GaAuHf [#216]
functional: r2SCANh
theoretical energy band gap: 1.1 eV

Ag3SCl [#146]
functional: HSE06
theoretical energy band gap: 1.7 eV

Pb3Zn5Li8 [#215]
functional: r2SCAN
theoretical energy band gap: 0.0 eV

PbCl2-type BaBrCl [#62]
functional: HSE06
theoretical energy band gap: 6.0 eV

CdSiTe3 [C2/m]
functional: vdW-DF3-opt2
theoretical energy band gap: 0.5 eV

TiAgF5 [#74]
functional: r2SCAN
theoretical energy band gap: 2.5 eV

Hf2LuNaO6 [#26]
functional: G0W0 with spin-orbit coupling
theoretical energy band gap: 7.1 eV

RbPF6 [#194]
functional: an optimally tuned hybrid with spin-orbit coupling
theoretical energy band gap: 14.3 eV

AuLi2P [#194]
functional: HSEsol
theoretical energy band gap: 0.0 eV

ZrAg2Tl2Se4 [#12]
functional: HSE06
theoretical energy band gap: 0.9 eV

Li7O2N [#194]
functional: HSE06
theoretical energy band gap: 3.8 eV

GeSi2P4 [I-4]
functional: r2SCAN
theoretical energy band gap: 0.3 eV

BaCu2S2 [Pnma]
functional: an optimally tuned hybrid with spin-orbit coupling
theoretical energy band gap: 2.2 eV
observed: band gap = 2.3 eV (α)

Gd2NiSi3 [C2221]
functional: r2SCAN
theoretical energy band gap: 0.0 eV

TiCu2K2S4 [#21]
functional: HSE06
theoretical energy band gap: 2.6 eV
observed: TiCu2K2S4 (P42/mcm): band gap = 2.04 eV (optical absorption)

ThPb2O4 [#129]
functional: r2SCAN
theoretical energy band gap: 2.5 eV